Calculated properties

## Zn2C3 (C2/m)
HSE results
remark: doubtful
formation energy per atom: 0.61 eV/atom

## Pt3Rb2S2Se2 (Fmm2, orthorhombic), 1 + 1 superlattice
GW (G0W0@PBE) results
computed VBM–CBM gap: 2.09 eV

## AgAuHfHgLi2 (Pc, monoclinic), 2 + 2 superlattice
r²SCAN results
crystallographic density D_x: 10.77 g/cm³
average distance from each atom to its closest neighbor: 2.723 angstrom
a: 7.130 angstrom
b-axis length: 6.476 angstrom
lattice parameter c: 9.831 angstrom
interaxial angle β in the conventional cell: 108.5 degrees

## Ir2Ta (Cmmm, orthorhombic)
GGA-PBEsol results
electronic DOS in a window of about ±0.4 eV centered on the Fermi energy: 0.501 states/eV per atom

## WSTe, sheet
HSE06@PBE results
computed direct band gap: 2.054 eV

## Ag2PbSe3 (Cmc21, orthorhombic)
r²SCAN results
average volume per atom: 28.9 A^3/atom

## CrFeSiGe (P4/nmm), 1 + 1 superlattice
MS-PBEl results
remark: doubtful: it includes the strain energy of another functional's geometry
formation energy per atom: 0.01 eV/atom

## AgBr2K (Pmmm, orthorhombic), 3 + 3 superlattice
GGA-PBEsol results
⟨ε_∞⟩: 3.953
polarization-averaged long-wavelength refractive index: 1.988

## FeGe2La2Ru (P21/m, monoclinic), 2 + 2 superlattice
MACE-MPA-0 (machine-learned potential) results
average volume per atom: 21.7 A^3/atom

## CaF2-type platinum dialuminide
MS-B86bl results
formation energy per atom: -0.92 eV/atom
experiment: formation enthalpy -252 kJ/mol (quoted from the de Boer and Pretorius compilations)

## Al4IrLu2Ni (Amm2, orthorhombic), 1 + 1 superlattice
PBEsol+DMFT results
max. long-lived d moment (PM state): 0.024 μB
highest instantaneous on-site magnetic moment of the d electrons: 0.980 μB
ratio of the quasiparticle effective mass to the band mass: 1.024

## rock salt potassium chloride
PET-OMat-S (machine-learned potential) results
average volume per atom: 32.5 A^3/atom
experiment: volume 31.15 Å³/atom (diffraction)